formula & symmetry & case & theory & remark & result & measured \\
\hline
ordered Sn$_{0.25}$Si$_{0.25}$Ge$_{0.5}$ & P$\bar{4}$m2, No. 115 & +2.4% [001] uniaxial strain & PET-MAD-S 1.6 (machine-learned potential) & - & energy relative to the unstrained cell 3.220 meV/atom; uniaxial stress, positive in tension 1.751 GPa & - \\
Se & C2/m, No. 12 & - & GGA-PBE & - & density 5.653 g/cm³; mean distance to the nearest neighbour 2.678 Å; lattice constant a 6.946 Å; lattice constant b 3.872 Å; lattice constant c 5.178 Å; β of the conventional cell 91.87 ° & Se (phase not stated): density = 4.79 g/cm³ (at STP) \\
As4 Mg4 Rb1 Sc1 & P2/m, No. 10 & - & PET-OMat-S (machine-learned potential) & - & volume 24.3 Å³/atom & - \\
ordered Cd$_{0.75}$Zn$_{0.25}$Te & Cm, No. 8 & (001) biaxial strain, ε$_∥$ = +3%, ε$_⊥$ = 0 & HSE06@PBE & - & theoretical band gap 1.17 eV & - \\
ordered W$_{0.5}$Mo$_{0.5}$O$_2$ & - & sheet & GLLB-SC & - & theoretical band gap 1.73 eV & - \\
Al1 N3 Sc2 & I4/mmm, No. 139 & +2.4% (110) biaxial strain & GW (G0W0 from PBE) & - & theoretical band gap 1.39 eV & - \\
Ni1 Si1 & P6$_3$/mmc, No. 194 & - & GGA-PBE & doubtful: it includes the strain energy of another functional's geometry & formation energy -0.01 eV/atom & Ni1 Si1 (Pnma): formation enthalpy = -20.5 kcal/mol, or -0.444 eV/atom (298 K, listed as formation energy) \\
Mn3RhN & Pm-3m & at 12 GPa & r²SCAN & without LO-TO splitting & highest zone-center phonon frequency 638 cm-1 & - \\
Al1 Ni1 W2 & Pmm2, No. 25 & under 8 GPa pressure & GGA-PBEsol & - & lattice constant a 2.693 Å; lattice constant b 4.332 Å; lattice constant c 4.673 Å; density 13.81 g/cm³; mean distance to the nearest neighbour 2.586 Å; mean distance from the W site to its 12 nearest neighbours 2.687 Å & - \\
O2 Si1 & C2/c, No. 15 & +1.5% [001] uniaxial strain & PET-MAD-S 1.6+D3(BJ) (machine-learned potential) & - & volume 13.9 Å³/atom & unstrained O2 Si1 (C2/c): volume = 17.22 Å³/atom (diffraction) \\
rhombohedral LiNbO$_3$ & R3c, No. 161 & -3% [1$\bar{1}$00] uniaxial strain & GW (G0W0 from PBEsol) & - & theoretical band gap 5.16 eV & unstrained LiNbO3 (R3c): optical gap = 3.7 eV (298 K) \\
ordered W$_{0.5}$Mo$_{0.5}$S$_2$ & P$\bar{6}$m2, No. 187 & -2% (0001) biaxial strain & PET-OMat-S+D3(BJ) (machine-learned potential) & without LO-TO splitting & highest zone-center phonon frequency 465 cm-1 & - \\
ordered In$_{0.2}$Sc$_{0.8}$N & R3m, No. 160 & - & SevenNet-0 (machine-learned potential) & - & elastic constant C44 39.73 GPa; Poisson's ratio (Hill average) 0.350; longitudinal speed of sound in a polycrystal 7.098 km/s; transverse speed of sound in a polycrystal 3.409 km/s; elastic Debye temperature 463.2 K & - \\
alpha-GeTe & R3m & -1.5% biaxial strain in the (11-20) plane & GGA-PBEsol & - & lowest optical phonon at the zone centre (negative if imaginary) 63.19 cm⁻¹ & - \\
Co3 Fe4 Ni1 & Im$\bar{3}$m, No. 229 & - & GGA-PBEsol & - & volume 11.0 Å³/atom & - \\
Nb1 S2 Se2 W1 & P$\bar{6}$m2, No. 187 & -1% (0001) biaxial strain & GFN1-xTB (tight binding) & - & density of states within about 0.2 eV of the Fermi level 0.849 states/eV per atom; energy relative to the unstrained cell 1.861 meV/atom; mean in-plane stress, positive in tension -1.796 GPa & - \\
Ag4 C1 O1 Te6 & P$\bar{6}$2m, No. 189 & - & RPBE & - & density of states within about 0.4 eV of the Fermi level 0.491 states/eV per atom & - \\
Ba2TiSnO6 & Amm2 & -2% uniaxial strain along [001] & rigid-ion Morse (force field) & doubtful & volume 13.3 Å³/atom & - \\
ordered Ga$_{0.75}$Al$_{0.25}$As & Pm, No. 6 & shear strain of +3% between the [001] and [100] directions & GGA-PBE & - & energy relative to the unstrained cell 2.142 meV/atom; shear stress 0.955 GPa & - \\
NiAs-type PtSb & P63/mmc & - & GGA-PBE & - & density of states within about 0.2 eV of the Fermi level 0.486 states/eV per atom; mean Fermi velocity 7.438 10⁵ m/s; shear modulus (Hill average) 32.03 GPa; Young's modulus (Hill average) 88.49 GPa; elastic constant C11 163.1 GPa; elastic constant C12 107.6 GPa & - \\
Hf1 Mo1 N3 Zr1 & P3m1, No. 156 & +2.4% (0001) biaxial strain & MACE-MPA-0 (machine-learned potential) & - & energy relative to the unstrained cell 18.50 meV/atom; mean in-plane stress, positive in tension 10.78 GPa & - \\
Au4InSn & C2 & - & GGA-PBE & doubtful: this method may have relaxed the cell to another structure than the given one & formation energy -0.07 eV/atom & - \\
Al2O3 & Pna21 & -1% biaxial strain in the (001) plane & r2SCAN+D3(BJ)-ATM & - & hole mass (harmonic mean over directions) 3.066 m_e; energy relative to the unstrained cell 2.676 meV/atom; mean in-plane stress, positive in tension -4.847 GPa & - \\
TiS2 & P-3m1 & +3% biaxial strain in the (0001) plane, other dimensions held & PBE+D3(BJ) & without LO-TO splitting & highest zone-center phonon frequency 353 cm-1 & - \\